{"compound": "Si2HfCN2", "space_group": "P3m1", "method": "DFT (PBE)", "volume [Å³ per atom]": 11.2}
{"compound": "Janus SnSSe", "space_group": "P3m1", "system": "at a pressure of 1 GPa", "method": "DFT-LDA", "volume [Å³ per atom]": 22.4}
{"compound": "zirconium oxide", "space_group": "P4_2/nmc", "system": "biaxial ε∥ = -1.5%, (001) plane", "method": "DFT (PBE)", "volume [Å³ per atom]": 11.3, "observed": "unstrained ZrO2 (P42/nmc): volume 11.16 Å³/atom (diffraction)"}
{"compound": "ordered Si0.5Ge0.5ZrO4", "space_group": "P-4m2", "method": "DFT (PBEsol)", "volume [Å³ per atom]": 10.3}
{"compound": "CuInW2O8", "space_group": "C2/c", "system": "biaxial ε∥ = -1%, (001) plane", "method": "DFT (PBEsol)", "volume [Å³ per atom]": 11.4, "observed": "unstrained CuInW2O8 (C2/c): volume 11.68 Å³/atom (diffraction)"}
{"compound": "Ta3Si", "space_group": "P42/n", "system": "-1.6% uniaxial strain along [001]", "method": "PET-OMAD-S (machine-learned potential)", "volume [Å³ per atom]": 16.5}
{"compound": "SnZnSSe", "space_group": "P-6m2", "method": "rev-vdW-DF2", "volume [Å³ per atom]": 29.2}
{"compound": "ScAuGe", "space_group": "F-43m", "method": "PET-MAD-S 1.6 (machine-learned potential)", "volume [Å³ per atom]": 20.3, "observed": "ScAuGe (P63mc): volume 18.34 Å³/atom (diffraction)"}
{"compound": "Ga4Al2P3As3", "space_group": "Cm", "system": "+2% uniaxial strain along [010]", "method": "DFT (PBE)", "volume [Å³ per atom]": 22.5}
{"compound": "FeCo2CSn", "space_group": "P4/mmm", "system": "biaxial ε∥ = -0.75%, (001) plane", "method": "PET-OMat-S (machine-learned potential)", "volume [Å³ per atom]": 11.2}
{"compound": "strontium digallide", "space_group": "P6/mmm", "method": "WC", "volume [Å³ per atom]": 25.1}
{"compound": "Fe5Si3", "space_group": "P6_3/mcm", "system": "biaxial ε∥ = -1.2%, (0001) plane", "method": "PET-OMat-S (machine-learned potential)", "volume [Å³ per atom]": 11.1, "observed": "unstrained Fe5Si3 (P63/mcm): volume 11.58 Å³/atom (diffraction)"}
{"compound": "Pb2BiAsS6", "space_group": "C2/m", "method": "RPBE", "volume [Å³ per atom]": 26.3}
{"compound": "Hg3CdS2Te2", "space_group": "P4/mmm", "method": "DFT (PBE)", "volume [Å³ per atom]": 25.6}
{"compound": "CaBe2CS", "space_group": "P3m1", "system": "biaxial ε∥ = +2.4%, (0001) plane", "method": "DFT (PBE)", "volume [Å³ per atom]": 13.5}
{"compound": "Ba3ZrTi2O9", "space_group": "Cmmm", "system": "ε_[100] = -1.5%, uniaxial", "method": "DFT (PBE)", "volume [Å³ per atom]": 13.6}
{"compound": "NaTmO2", "space_group": "I4_1/amd", "system": "biaxial ε∥ = -3%, (001) plane", "method": "MACE-MPA-0 (machine-learned potential)", "volume [Å³ per atom]": 13.1}
{"compound": "Hf3Si3N8", "space_group": "Pm", "method": "DFT (PBEsol)", "volume [Å³ per atom]": 13.0}
{"compound": "ordered Sn0.5Ge0.25Si0.25O2", "space_group": "Cmmm", "method": "SevenNet-l3i5+D3(BJ) (machine-learned potential)", "volume [Å³ per atom]": 10.5}
{"compound": "lithium gallium nitride", "space_group": "I4_1/amd", "method": "DFT (PBEsol)", "volume [Å³ per atom]": 11.3, "observed": "Li3GaN2 (Ia-3): volume 9.20 Å³/atom (diffraction)"}
{"compound": "hcp Tc", "space_group": "P63/mmc", "method": "PET-OMAD-S (machine-learned potential)", "volume [Å³ per atom]": 14.0, "observed": "volume 14.30 Å³/atom (diffraction)"}
{"compound": "zinc-blende AlAs", "space_group": "F-43m", "method": "PET-OMat-S (machine-learned potential)", "volume [Å³ per atom]": 23.6, "observed": "volume 22.67 Å³/atom (diffraction)"}
{"compound": "tetragonal BaTiO3", "space_group": "P4mm", "system": "-0.75% biaxial strain in the (001) plane", "method": "PET-OMAD-S (machine-learned potential)", "volume [Å³ per atom]": 12.7, "observed": "unstrained BaTiO3 (P4mm): volume 12.81 Å³/atom (298 K, diffraction)"}
{"compound": "RbLaCuO3", "space_group": "Imm2", "system": "at 2 GPa", "method": "DFT (PBEsol)", "volume [Å³ per atom]": 14.9}